{"formula": "orthorhombic V4C3", "sg": "Cmmm, No. 65", "xc": "r2SCAN+SOC", "density of states within about 0.2 eV of the Fermi level [states/eV per atom]": 0.575}
{"formula": "tetragonal Ba2Ca6ZnAg3", "sg": "I4mm, No. 107", "xc": "MS-B86bl", "remark": "doubtful: it includes the strain energy of another functional's geometry", "energy of mixing from BaCa3Zn2 and BaCa3Ag2 in the P4mm structure [meV/atom]": 1.188}
{"formula": "trigonal NaLiHfF6", "sg": "P312, No. 149", "xc": "PET-MAD-S 1.6 (machine-learned potential)", "lowest optical phonon at the zone centre (negative if imaginary) [cm⁻¹]": 109.7}
{"formula": "rhombohedral Sn5S2Se2Te", "sg": "R3m, No. 160", "case": "at the lattice parameters of Pb5S2Se2Te", "xc": "hybrid DFT (HSE06)", "computed smallest direct gap [eV]": 0.330}
{"formula": "tetragonal Ti3Cu4", "sg": "I4/mmm, No. 139", "case": "uniaxially strained by -1% along [001]", "xc": "EAM (force field)", "remark": "doubtful: it relaxed to a cell whose proportions differ from the given one's by over 8%", "lowest optical phonon at the zone centre (negative if imaginary) [cm⁻¹]": 99.46}
{"formula": "trigonal Ti2AgAl3", "sg": "P3m1, No. 156", "xc": "vdW-DF-C09", "formation energy [eV per atom]": -0.11}
{"formula": "InAl3N3Sb", "sg": "P3m1", "xc": "r2SCAN+rVV10", "volume [Å³ per atom]": 14.9}
{"formula": "BeAl2SiN4", "sg": "I-42m", "xc": "sX-LDA", "computed band gap [eV]": 4.45}
{"formula": "monoclinic Na2In2S3Se", "sg": "C2, No. 5", "xc": "r2SCAN+SOC", "formation energy [eV per atom]": -1.07}
{"formula": "tetragonal Ba4BiTe2Br", "sg": "I4/mmm, No. 139", "case": "at the lattice parameters of Sr4BiTe2Br", "xc": "HSEsol", "computed smallest direct gap [eV]": 0.377}
{"formula": "tetragonal La2CuAl7", "sg": "P4mm, No. 99", "xc": "DFT-LDA", "computed band gap [eV]": 0.00}
{"formula": "TiPtSi", "sg": "P63mc", "xc": "HSEsol", "computed band gap [eV]": 0.00}
{"formula": "tetragonal HfZrMoIr", "sg": "P4mm, No. 99", "xc": "DFT (PBEsol)", "density of states within about 0.2 eV of the Fermi level [states/eV per atom]": 0.837, "mean Fermi velocity [10⁵ m/s]": 3.261, "elastic constant C11 [GPa]": 216.2, "elastic constant C12 [GPa]": 220.6, "elastic constant C13 [GPa]": 141.4, "elastic constant C33 [GPa]": 303.3}
{"formula": "monoclinic Ba4Zn2SbAsBi2", "sg": "Cm, No. 8", "xc": "PBE0", "computed band gap [eV]": 1.13}
{"formula": "tetragonal Fe2SnGe", "sg": "P4/mmm, No. 123", "xc": "RPA@PBEsol", "remark": "doubtful: it includes the strain energy of another functional's geometry", "formation energy [eV per atom]": 0.26}
{"formula": "orthorhombic Fe5Pt", "sg": "Cmmm, No. 65", "xc": "PET-OMat-S (machine-learned potential)", "remark": "without LO-TO splitting", "highest zone-center phonon [cm⁻¹]": 278}
{"formula": "tetragonal SrRuCuSi2", "sg": "I-4m2, No. 119", "xc": "DFT (PBEsol)", "formation energy [eV per atom]": -0.46}
{"formula": "rhombohedral Al6WO12", "sg": "R-3, No. 148", "xc": "DFT (r2SCAN)", "remark": "without LO-TO splitting", "highest zone-center phonon [cm⁻¹]": 901}
{"formula": "CaMnF6", "sg": "R-3", "case": "-4.5% uniaxial strain along [0001]", "xc": "DFT (r2SCAN)", "remark": "doubtful: two programs disagree under PBEsol", "volume [Å³ per atom]": 14.1}
{"formula": "In2GaAlAs4", "sg": "R3m", "case": "on the lattice of In2GaAlP4", "xc": "hybrid DFT (HSE06)", "computed band gap [eV]": 1.33}
{"formula": "monoclinic CuNbO3", "sg": "C2/m, No. 12", "case": "biaxial ε∥ = -1%, (001) plane", "xc": "MACE-MPA-0+D3(BJ) (machine-learned potential)", "volume [Å³ per atom]": 13.5, "expt.": "unstrained CuNbO3 (C2/m): volume 13.54 Å³/atom (diffraction)"}
{"formula": "tetragonal NaInGeO4", "sg": "I-4, No. 82", "xc": "MS-PBEl", "electron effective mass [electron masses]": 0.42}
{"formula": "tetragonal Cd4ZnO5", "sg": "I4, No. 79", "xc": "MACE-MPA-0 (machine-learned potential)", "formation energy [eV per atom]": -1.19}
{"formula": "rhombohedral Cd4SnSe2Te3", "sg": "R3m, No. 160", "xc": "PET-OMAD-S (machine-learned potential)", "formation energy [eV per atom]": -0.34}
{"formula": "YCuP2", "sg": "I-4m2", "xc": "DFT (PBEsol)", "bulk modulus [GPa]": 110}
{"formula": "monoclinic SbPSSe2", "sg": "Cm, No. 8", "xc": "HSE06+D3(BJ)", "computed band gap [eV]": 0.55}
{"formula": "Ba2SrPbPt2O6", "sg": "Cm", "xc": "BLYP", "remark": "doubtful: it includes the strain energy of another functional's geometry", "energy of mixing from BaSrPtO3 and BaPbPtO3 in the C2/m structure [meV/atom]": -1.759}
{"formula": "orthorhombic CoNiGeSi", "sg": "Pmn2_1, No. 31", "xc": "MS-PBEl", "remark": "doubtful: it includes the strain energy of another functional's geometry", "formation energy [eV per atom]": -0.39}
{"formula": "KGeAs", "sg": "R3m", "xc": "PET-OMat-S (machine-learned potential)", "volume [Å³ per atom]": 28.4}
{"formula": "ScCo2Sn", "sg": "Fm-3m", "case": "+1.5% biaxial strain in the (001) plane", "xc": "hybrid DFT (HSE06)", "computed band gap [eV]": 0.00}
{"formula": "monoclinic Cu10SnGe", "sg": "C2/m, No. 12", "case": "P = 6 GPa", "xc": "DFT (PBEsol)", "remark": "without LO-TO splitting", "highest zone-center phonon [cm⁻¹]": 265}
{"formula": "monoclinic Cs2SrSn2S4", "sg": "C2/m, No. 12", "xc": "PET-MAD-S 1.6 (machine-learned potential)", "bulk modulus [GPa]": 20}